DFT results

| compound | space group | system | method | remark | maximum zone-center phonon frequency (no LO-TO splitting) [cm-1] | measured |
|---|---|---|---|---|---|---|
| ordered Zr0.75Ti0.25Se2 | Cmmm, orthorhombic | - | GGA-PBEsol | without LO-TO splitting | 265 | - |
| Mn2PtNi9 | P4/mmm, tetragonal | - | MACE-MPA-0 (machine-learned potential) | without LO-TO splitting | 254 | - |
| V5Ru4Ir | P4/mmm, tetragonal | - | PET-OMat-S (machine-learned potential) | without LO-TO splitting | 270 | - |
| Y4AlSb5 | I4/m, tetragonal | - | MACE-MPA-0 (machine-learned potential) | without LO-TO splitting | 149 | - |
| B5SbAs4 | R3m, rhombohedral | - | SevenNet-l3i5 (machine-learned potential) | without LO-TO splitting | 656 | - |
| Lu3InC | Pm-3m | - | r²SCAN | without LO-TO splitting | 402 | - |
| NiAuPd3Ga | P-6m2, hexagonal | - | PET-OMat-S (machine-learned potential) | without LO-TO splitting | 232 | - |
| parawollastonite-type CdSiO3 | - | uniaxially strained by -1% along [010] | r²SCAN | without LO-TO splitting | 1142 | - |
| SrMnPb | P4/nmm | - | SevenNet-0 (machine-learned potential) | not the ground state; without LO-TO splitting | 132 | - |
| Ta2Mo5 | I4/mmm, tetragonal | - | GGA-PBEsol | without LO-TO splitting | 268 | - |
| Ta2Ir5RuAl4 | I4/mmm, tetragonal | - | GGA-PBEsol | without LO-TO splitting | 370 | - |
| V2CO | P6_3/mmc, hexagonal | - | GGA-PBEsol | without LO-TO splitting | 786 | - |
| Ta3V4 | I4/mmm, tetragonal | - | r²SCAN | without LO-TO splitting | 241 | - |
| Cs3KRb2Se6 | Imm2, orthorhombic | - | SevenNet-l3i5 (machine-learned potential) | without LO-TO splitting | 288 | - |
| Cr2AgN | Pmmn, orthorhombic | - | PET-OMat-S (machine-learned potential) | not the ground state; without LO-TO splitting | 557 | - |
| Y3Ni2Zn3 | P-62m | - | MACE-MPA-0 (machine-learned potential) | without LO-TO splitting | 164 | - |
| YGaN2 | P3m1, trigonal | - | GGA-PBEsol | without LO-TO splitting | 679 | - |
| C6H8N2O2 | P2_1/c, monoclinic | under 8 GPa pressure | r2SCAN+D3(BJ) | without LO-TO splitting | 3248 | - |
| PbS2 | P4/nmm, tetragonal | - | PET-OMat-S (machine-learned potential) | without LO-TO splitting | 186 | - |
| BiSbO4 | I4_1/amd, tetragonal | - | GGA-PBEsol | without LO-TO splitting | 759 | BiSbO4 (C2/c): highest zone-centre phonon 783 cm⁻¹ (powder, Raman) |
| Ti4TaC5 | I4/m, tetragonal | - | PET-OMAD-S (machine-learned potential) | without LO-TO splitting | 696 | - |
| Mg2HgSe3 | C2/m, monoclinic | - | PET-MAD-S 1.6 (machine-learned potential) | without LO-TO splitting | 276 | - |
| MgBe3S3Se | Pmm2 | - | GGA-PBEsol | without LO-TO splitting | 617 | - |
| Ni7Ge | P-6m2, hexagonal | - | HSE | doubtful: the run may have ended in a false, metastable or unconverged electronic or spin state; without LO-TO splitting | 316 | - |
| cubic antiperovskite Ba3SnO | - | - | r²SCAN | without LO-TO splitting | 170 | - |
| InAl3O6 | C2/m | - | GGA-PBEsol | without LO-TO splitting | 853 | - |
| C4H4N6S2 | C2/c, monoclinic | under 8 GPa pressure | rVV10 | without LO-TO splitting | 3193 | - |
| K2Hf2O5 | C2/m | - | MACE-MPA-0 (machine-learned potential) | without LO-TO splitting | 753 | - |
| AgNi3Cu2 | P-3m1, trigonal | - | PET-OMat-S (machine-learned potential) | without LO-TO splitting | 266 | - |
| Cs3In3Sb2 | R-3m | - | PET-MAD-S 1.6 (machine-learned potential) | without LO-TO splitting | 144 | - |
| Ga2S2Te | Immm | - | SevenNet-l3i5 (machine-learned potential) | without LO-TO splitting | 290 | - |
| ordered MoS0.5Se1.5 | P3m1, trigonal | under biaxial strain of -1.5% in the (0001) plane | rev-vdW-DF2 | without LO-TO splitting | 431 | - |